Computed values

Task: estimate the vdW-DF2 result for the titanium aluminum gallium oxide Ti2AlGaO6 (space group R3).
Answer: magnetic moment per atom 0.20 μB per atom

Task: estimate the MACE-MPA-0 (machine-learned potential) result for Al2PSb (space group R3m).
Answer: volume per atom 24.7 Å³ per atom

Q: What does LDA give for the hafnium titanium nitride HfTi3N4 (space group Pm-3m) (remark: doubtful: it includes the strain energy of another functional's geometry)?
A: The formation energy per atom is -2.42 eV/atom.

Q: What does PBE give for neutral interstitial Co in iridium cobalt silicide IrCoSi4 (space group R-3m) (24-atom cell, from the pure elements) (remark: doubtful: it includes the strain energy of another functional's geometry)?
A: The defect formation energy is 0.14 eV.

Q: What does PBE give for a neutral F interstitial in yttrium scandium indium nitride YSc4InN6 (space group C2) (36-atom cell)?
A: The largest displacement magnitude among host-lattice atoms is 0.358 Å.

Task: estimate the PBEsol result for O substituting for N (site 3 of 5) in tungsten chromium nitride W4CrN5 (space group Amm2) (10% O).
Answer: lattice parameter a 2.844 Å, lattice parameter b 2.831 Å, c-axis length 24.35 Å, average nearest-neighbor distance at the 6-coordinate dopant site 2.175 Å and relative change in volume per atom 1.377 %

Task: estimate the PBEsol result for intermetallic MgCu2 (space group R-3m) (under -1.5% of biaxial strain in the (111) plane).
Answer: lattice parameter a 4.835 Å and c-axis length 12.16 Å

Q: What does PBEsol give for As2Ga2InSb (11-20) (space group P3m1) (8.5 Å film)?
A: The specific surface energy is 0.46 J m-2.

Q: What does PBEsol give for Pb substituting for Cd (next to 8 Cd and 2 Sb) in cadmium tin antimonide Cd6SnSb (space group P4/mmm) (8.33% Pb)?
A: The N(E) within ~0.4 eV of EF is 0.429 states/eV per atom.

Task: estimate the PBEsol result for F substituting for O in cubic silver(I) oxide (space group Pn-3m) (1 in 8).
Answer: lattice parameter a 4.763 Å, average nearest-neighbor distance at the 4-coordinate dopant site 2.200 Å and relative change in volume per atom 3.023 %

Task: estimate the SevenNet-0+D3(BJ) (machine-learned potential) result for a nanosheet of rhombohedral indium monoselenide (1 layer).
Answer: cleaving energy 0.28 J m-2

Q: What does PBEsol give for the silver gold rhenium oxide AgAuRe2O8 (space group I-4)?
A: The CBM effective mass is 0.78 m_0.

Task: estimate the HSE03 result for the (11-20) surface of Tl2TiF6 (space group P-3m1) (11.8 Å film).
Answer: EA 3.59 eV

Q: What does r2SCAN give for CoGeNiSi (010) (space group Pmn2_1) (16.0 Å film)?
A: The work function is 4.82 eV.

Task: estimate the PET-MAD-S 1.6 (machine-learned potential) result for a neutral Si monovacancy (site 6 of 8) in hafnium zirconium titanium silicide Hf3ZrTi4Si8 (space group Pm) (32-atom cell, from the pure elements).
Answer: defect formation energy 2.22 eV

Q: What does PBE+D4 give for B1 aluminum nitride (110) (7.2 Å film) (remark: doubtful: it includes the strain energy of another functional's geometry)?
A: The specific surface energy is 3.85 J m-2.

Q: What does PBE give for Ta3TiC4 (space group Pm-3m)?
A: The N(E) within ~0.4 eV of EF is 0.310 states/eV per atom.

Task: estimate the PET-MAD-S 1.6 (machine-learned potential) result for the (010) surface plane of hafnium titanium silicide HfTiSi4 (space group Amm2) (7.2 Å film).
Answer: specific surface energy 2.12 J m-2

Task: estimate the r2SCAN+D4 result for the (001) surface of MgF2 (space group Pa-3) (10.0 Å film).
Answer: VBM depth below vacuum 8.69 eV

Task: estimate the PBEsol result for the (001) surface of orthorhombic PtSi (space group Pnma) (12.0 Å film) (remark: doubtful: it includes the strain energy of another functional's geometry).
Answer: specific surface energy 1.86 J m-2

Q: What does PW91+U give for magnesium chromite (MgCr2O4) (space group I4_1/amd)?
A: The largest local spin magnetic moment μ_spin is 2.941 Bohr magnetons.
Measurements on MgCr2O4 (I41/amd) find an ordered moment of 1.94 μB (for Cr, neutron diffraction).

Task: estimate the r2SCAN result for a neutral Lu vacancy in LuCu5 (space group F-43m) (24-atom cell, Lu-rich).
Answer: defect formation energy 3.55 eV

Task: estimate the r2SCAN+rVV10 result for HfNbS4 (space group P-3m1).
Answer: N(E) within ~0.4 eV of EF 0.337 states/eV per atom

Q: What does PBEsol give for O substituting for N (next to 3 Ti and 3 W) in titanium tantalum tungsten nitride Ti2TaWN4 (space group P3m1) (1 in 16)?
A: The lattice parameter a is 2.876 Å, the c-axis length is 11.11 Å, the average nearest-neighbor distance at the 6-coordinate dopant site is 2.195 Å and the relative change in volume per atom is 0.185 %.

Q: What does PBEsol give for PbGe9 (space group Cm)?
A: The N(E) within ~0.4 eV of EF is 0.105 states/eV per atom.

Q: What does HSE06 give for AlAsGa2InPSb2 (space group Cm) (remark: doubtful: it includes the strain energy of another functional's geometry)?
A: The energy of mixing ΔE_mix (reference states: InGa3AsPSb2 and InAl3AsPSb2, both in space group Cm) is -6.378 meV/atom.

Q: What does LDA give for epsilon-tantalum mononitride (10-10) (space group P-62m) (15.1 Å film) (remark: doubtful: it includes the strain energy of another functional's geometry)?
A: The specific surface energy is 3.90 J m-2.

Q: What does r2SCAN give for the (110) surface of zinc-blende CuCl (space group F-43m) (7.5 Å film)?
A: The specific surface energy is 0.08 J m-2.

Task: estimate the PBEsol result for Hf6Al2CN (space group C2/m).
Answer: longitudinal wave velocity of the polycrystalline aggregate 5.056 km/s, speed of sound (shear waves, polycrystal) 3.004 km/s and θD from elastic constants 387.8 K

Task: estimate the PBE+D3(BJ) result for chalcopyrite-type LiN2P (110) (9.7 Å film).
Answer: VBM depth below vacuum 6.06 eV

Task: estimate the PBEsol result for In4P2AsSb (space group Pmm2) (remark: doubtful).
Answer: θD from elastic constants 244.9 K

Q: What does PBEsol give for the (10-10) surface of ZrTi2N3 (space group P-3m1) (8.0 Å film)?
A: The work function is 4.05 eV.